Q: What does HISS give for a (110)-oriented surface of MgHgTe₂ in I4̄2d (13.7 Å thin film)?
A: The computed smallest direct gap is 2.321 eV.

Task: estimate the r²SCAN+rVV10 result for a (010)-oriented surface of Mg₂AgInSe₄ in Cm (10.6 Å thin film).
Answer: computed smallest direct gap 1.376 eV

Q: What does HISS+SOC give for a (010)-oriented surface of SnPtO₄ in Cmmm (6.6 Å thin film)?
A: The computed smallest direct gap is 2.141 eV.

Task: estimate the HSE06 result for a (112̄0)-oriented surface of BaSrTe₂ in R3m (7.0 Å thin film).
Answer: computed smallest direct gap 2.417 eV

Q: What does HSE06 give for a (112̄0)-cut slab of SrIn₂SnO₆ (approximately 11 Å thick, indexed in the ordered unit cell, with S on the outermost O sites)?
A: The computed smallest direct gap is 2.720 eV.

Q: What does PBEsol give for Rb₂KTcO₄ in I4̄?
A: The computed smallest direct gap is 1.178 eV.

Q: What does LDA give for NaGaO₂ in I4̄2d?
A: The computed smallest direct gap is 2.749 eV.

Q: What does HSE06@PBE give for a (010)-oriented surface of Al₄CO₄ in Cmc2₁ (8.6 Å thin film)?
A: The computed smallest direct gap is 2.196 eV.

Q: What does HSE06 give for a (001)-oriented surface of IrSbTe in P2₁3 (9.6 Å thin film)?
A: The computed smallest direct gap is 0.819 eV.

Q: What does r2SCAN give for a (100)-oriented surface of Sc₄GeO₈ in C2/m (10.1 Å thin film)?
A: The computed smallest direct gap is 4.502 eV.

Q: What does HSE06 give for a (010)-oriented surface of Cs₂SnZn₂Te₄ in C2/m (4.5 Å thin film)?
A: The computed smallest direct gap is 2.060 eV.

Task: estimate the HSE06 result for a (010)-oriented surface of YScTe₃ in P2₁/m (6.3 Å thin film).
Answer: computed smallest direct gap 1.517 eV

Q: What does r2SCAN give for a (100)-oriented surface of SnSe₃ in P2₁/m (16.8 Å thin film)?
A: The computed smallest direct gap is 0.396 eV.

Q: What does HSE06 give for a (112̄0)-oriented surface of LiNbO3-type MgSnO₃ (7.9 Å thin film)?
A: The computed smallest direct gap is 2.782 eV.

Task: estimate the r²SCAN+D4 result for a nanosheet of SrI₂ in R3̄m (number of layers: 2).
Answer: computed smallest direct gap 4.949 eV

Q: What does HSEsol give for a nanosheet of HfZrS₃Se in C2/m (number of layers: 5)?
A: The computed smallest direct gap is 1.492 eV and the hole conductivity effective mass (directional harmonic mean) is 0.249 mₑ.

Task: estimate the GW (G₀W₀@PBEsol) result for a (112̄0)-oriented surface of Li₄ZnN₂ in R3̄m (7.2 Å thin film).
Answer: computed smallest direct gap 2.696 eV

Task: estimate the TASK result for a (001)-oriented surface of Ba₂SeTe in Pmmn (9.6 Å thin film).
Answer: computed smallest direct gap 3.071 eV

Task: estimate the HSE06 result for a (001)-oriented surface of Ca₂NF in Fd3̄m (12.3 Å thin film).
Answer: computed smallest direct gap 2.128 eV

Q: What does r2SCAN give for RbNbAsO₅Cl in P4/nmm?
A: The computed smallest direct gap is 3.765 eV.

Task: estimate the LAK result for SrCaGe in P4/nmm.
Answer: computed smallest direct gap 0.902 eV

Q: What does r²SCAN+SOC give for a (112̄0)-oriented surface of Li₂BaCaP₂ in P3̄m1 (11.0 Å thin film)?
A: The computed smallest direct gap is 1.467 eV.

Q: What does HSE06 give for a sheet of Ge2SeTe in Pmc21 (1 layer)?
A: The computed smallest direct gap is 1.266 eV.

Q: What does AM05 give for a (001)-oriented surface of orthorhombic antiperovskite Sr₃SiO (7.0 Å thin film) (remark: doubtful)?
A: The computed smallest direct gap is 0.624 eV.
As measured, bulk Sr3SiO (Pnma) has a band gap of 0.84 eV (powder, diffuse reflectance).

Task: estimate the HSE06 result for Sr2Nb2O7 in C2/m.
Answer: computed smallest direct gap 5.874 eV
In the lab, Sr2Nb2O7 (layered perovskite, Cmc21) shows a band gap of 4.0 eV.

Q: What does HSE06 give for a (110)-oriented surface of Pb₄Se₃Te in P4/mmm (15.5 Å thin film)?
A: The computed smallest direct gap is 1.006 eV.

Task: estimate the HSE06 result for a (100)-oriented surface of CaBiS₂Cl in C2/m (13.2 Å thin film).
Answer: computed smallest direct gap 2.038 eV

Q: What does BLYP give for the (110) surface of gamma-CuI in F-43m (10.5 Å film)?
A: The computed smallest direct gap is 1.680 eV.
Experiment gives bulk CuI (γ, F-43m) a band gap of 3.1 eV (direct).

Q: What does LDA give for the (100) surface of Pb2CdS3 in Imm2 (10.6 Å film)?
A: The computed smallest direct gap is 0.450 eV.

Task: estimate the HSE06 result for a (010)-oriented surface of Li₂CaI₄ in C2/m (11.4 Å thin film).
Answer: computed smallest direct gap 4.367 eV

Q: What does HSE06 give for the (100) surface of Cd3SnSe4 in I-42m (6.2 Å film)?
A: The computed smallest direct gap is 1.721 eV.

Task: estimate the TASK result for a (112̄0)-oriented surface of RbScS₂ in R3̄m (7.6 Å thin film).
Answer: computed smallest direct gap 3.169 eV